Calculated properties

monoclinic YSc5GaN7 (space group #8) by PET-OMat-S+D3(BJ) (machine-learned potential) -> formation energy from the elements -1.78 eV per atom
trigonal HfSiC2 (space group #156) by DFT (PBE) -> formation energy from the elements -0.08 eV per atom
C14 TiFe2 by SevenNet-l3i5 (machine-learned potential) -> formation energy from the elements -0.34 eV per atom; vs measured: formation enthalpy -87.4 kJ/mol (hexagonal, 298 K)
trigonal In2PN (space group #156) by DFT (PBE) -> formation energy from the elements 0.10 eV per atom
orthorhombic TiMoN2 (space group #25) by rSCAN -> formation energy from the elements -1.28 eV per atom
trigonal Li13Al5 (space group #164) by r²SCAN+SOC (remark: doubtful: it includes the strain energy of another functional's geometry) -> formation energy from the elements -0.11 eV per atom
trigonal ordered In0.5Ga0.5N (space group #156) by DFT (PBE) -> formation energy from the elements -0.12 eV per atom
trigonal TiSnSSe3 (space group #156) by PBE+D3(BJ) -> formation energy from the elements -0.76 eV per atom
trigonal Au3CdSn (space group #156) by SevenNet-0 (machine-learned potential) -> formation energy from the elements -0.15 eV per atom
orthorhombic GaSn4 (space group #68) by DFT (PBE) (remark: doubtful: it includes the strain energy of another functional's geometry) -> formation energy from the elements 0.10 eV per atom
ilmenite-type MgTiO3 by DFT-LDA (remark: doubtful: it includes the strain energy of another functional's geometry) -> formation energy from the elements -3.23 eV per atom; vs measured: formation enthalpy -1576.2 kJ/mol
orthorhombic MgHf2O5 (space group #63) by SevenNet-0+D3(BJ) (machine-learned potential) -> formation energy from the elements -3.40 eV per atom
rhombohedral ordered K0.5Li0.5TaSe3 (space group #146) by MACE-MPA-0 (machine-learned potential) -> formation energy from the elements -0.73 eV per atom
rhombohedral MgHfP2 (space group #166) by DFT (PBE) -> formation energy from the elements -0.93 eV per atom
trigonal ordered In0.875Ga0.125Te0.125Se0.875 (space group #156) by PET-MAD-S 1.6+D3(BJ) (machine-learned potential) -> formation energy from the elements -0.63 eV per atom
rhombohedral ordered Mg0.2Hg0.8Se0.6Te0.4 (space group #160) by DFT (PBEsol) -> formation energy from the elements -0.33 eV per atom
rhombohedral AsScSe2Te (space group #160) by optB88-vdW (remark: doubtful: it includes the strain energy of another functional's geometry) -> formation energy from the elements -0.80 eV per atom
hexagonal ZrMoN2 (space group #187) by PW91 (remark: doubtful: it includes the strain energy of another functional's geometry) -> formation energy from the elements -1.18 eV per atom
cubic PbCaHfZrO6 (space group #216) by r2SCAN meta-GGA -> formation energy from the elements -3.14 eV per atom
tetragonal Sr2LaTaO6 (space group #123) by DFT (PBEsol) -> formation energy from the elements -2.83 eV per atom
cubic SrTiO3 (space group #221) by DFT-LDA -> formation energy from the elements -3.60 eV per atom; vs measured: formation enthalpy -398.9 kcal/mol
cubic BaCaLaAsO6 (space group #216) by PW91 (remark: doubtful: it includes the strain energy of another functional's geometry) -> formation energy from the elements -2.56 eV per atom
orthorhombic MgNb2O6 (space group #65) by SevenNet-0 (machine-learned potential) -> formation energy from the elements -2.60 eV per atom; vs measured: MgNb2O6 (Pbcn): formation enthalpy -2576 kJ/mol (powder, DSC heat of reaction of MgO with Nb2O5)
In3Ga2AlSb6 (space group P3m1) by DFT-LDA (remark: doubtful: it includes the strain energy of another functional's geometry) -> formation energy from the elements -0.07 eV per atom
monoclinic CrCoNi2B4 (space group #6) by DFT (PBE) -> formation energy from the elements -0.33 eV per atom
monoclinic LaY3Al8 (space group #12) by DFT (PBE) -> formation energy from the elements -0.52 eV per atom
tetragonal Ge3SSe2 (space group #139) by WC (remark: doubtful: it includes the strain energy of another functional's geometry) -> formation energy from the elements -0.26 eV per atom
rhombohedral BaAl2ZrO6 (space group #155) by MACE-MPA-0 (machine-learned potential) -> formation energy from the elements -2.98 eV per atom
tetragonal CuGaBTe4 (space group #82) by DFT (PBE) -> formation energy from the elements -0.02 eV per atom
rhombohedral AgYO2 (space group #166) by MACE-MPA-0 (machine-learned potential) -> formation energy from the elements -2.24 eV per atom
YAlO3 (space group R-3c) by TPSS -> formation energy from the elements -3.44 eV per atom; vs measured: YAlO3 (perovskite, Pnma): formation enthalpy -1813.4 kJ/mol (298 K)
tetragonal SnCd2Te3 (space group #139) by PET-OMAD-S (machine-learned potential) -> formation energy from the elements -0.28 eV per atom